LiNdSe2 (space group R-3m) | LDA+U+SOC | magnetic moment per atom 0.73 μB per atom
Pt8Ti (space group I4/mmm, #139) | GFN1-xTB (tight binding) | average volume per atom 16.8 Å³/atom; vs measured: volume = 14.96 Å³/atom (diffraction)
SnVS2Se2 (space group Pm, #6) | rev-vdW-DF2 | magnetic moment per atom 0.10 μB per atom
AlAuCu2 (space group P4/mmm, #123), constrained to the Pd2AuAl lattice | DFT-r2SCAN | average DOS within approximately ±0.2 eV of the Fermi level 0.267 states/eV per atom | mean Fermi velocity ⟨vF⟩ 9.211 10⁵ m/s | elastic stiffness constant C11 123.9 GPa | elastic stiffness constant C12 70.88 GPa | elastic stiffness constant C13 85.98 GPa | elastic stiffness constant C33 75.41 GPa
PbCd3S3Se (space group P4/mmm, #123), constrained to the Cd3HgS3Se lattice | DFT-r2SCAN | 589 nm reflectivity 34.18 % | index of refraction at 589 nm 3.729 | index of refraction at 193 nm 1.439 | imaginary refractive index (193 nm) 1.889
ZnNi3O7 (space group R-3, #148) | DD-RSH-CAM | calculated band gap Eg 3.05 eV
Al4CuPt5 (space group P4/mmm, #123) | PET-OMat-S (machine-learned potential) | bulk elastic modulus 184 GPa
MnFePtCo (space group Imm2), -3.6% uniaxial strain along [100] | DFT-r2SCAN | magnetic moment per atom 0.00 μB per atom
YZnAsO (space group P4/nmm) | DFT-HSE06 | heat of formation -2.01 eV per atom
Cu3Pd5 (space group P4/mmm, #123), sheared by +2.25% between the [100] and [001] axes | BLYP | average DOS within approximately ±0.2 eV of the Fermi level 0.975 states/eV per atom
Ni2AgIn4 (space group R-3m) | DFT-HSE06 | heat of formation -0.09 eV per atom
RuMn3Cr4 (space group Pmmm, #47) | MACE-MPA-0 (machine-learned potential) | GH 77.41 GPa | E_VRH 183.7 GPa | VRH Poisson's ratio 0.186 | longitudinal wave velocity of the polycrystalline aggregate 4.989 km s⁻¹ | polycrystalline transverse sound velocity 3.098 km s⁻¹ | θD^el 441.7 K
SnV6Ge (space group Pm-3, #200) | SevenNet-0 (machine-learned potential) | bulk elastic modulus 163 GPa
Pd3Ru (space group Pm-3m, #221) | DFT-PBEsol | VRH Poisson's ratio 0.317 | longitudinal wave velocity of the polycrystalline aggregate 5.486 km s⁻¹ | polycrystalline transverse sound velocity 2.839 km s⁻¹ | θD^el 390.7 K
CdSn3S4 (space group Pm-3m, #221), constrained to the Sn3ZnS4 lattice | DFT (LDA) | VRH Poisson's ratio 0.317 | longitudinal wave velocity of the polycrystalline aggregate 4.643 km s⁻¹ | polycrystalline transverse sound velocity 2.404 km s⁻¹ | θD^el 289.3 K
PdFeSe4 (space group P21/c, #14) | WC | average DOS within approximately ±0.4 eV of the Fermi level 0.639 states/eV per atom
PoCl2 (space group P4/mmm, #123), input space group Pmmm, No. 47 | DFT (LDA) | bulk elastic modulus 53 GPa
Be2Si2P3As (space group P1, #1), P1 configuration, 58% heteroatomic pairs | DFT-r2SCAN | me* 0.30 m_0
ZnMg3CsPAs2 (space group Pmm2, #25), ε_biax = -1% in the (010) plane | SCAN0 | calculated band gap Eg 2.55 eV
AlGaIn2O4 (space group I-4, #82) | DFT-HSE06 | average volume per atom 15.5 Å³/atom
K2NaBi (space group P63/mmc) | DFT-HSE06 | bulk elastic modulus 14 GPa
MgAg2SiO4 (space group I-4, #82), at p = 4 GPa | DFT-HSE06 | average volume per atom 12.6 Å³/atom
GdZn2 (space group Fd-3m, #227) | DFT-PBEsol (remark: not the ground state) | average volume per atom 18.5 Å³/atom
Mn7CuN2 (space group P4/mmm) | MACE-MPA-0 (machine-learned potential) | elastic stiffness constant C44 76.55 GPa | VRH Poisson's ratio 0.262 | longitudinal wave velocity of the polycrystalline aggregate 6.122 km s⁻¹ | polycrystalline transverse sound velocity 3.478 km s⁻¹ | θD^el 521.8 K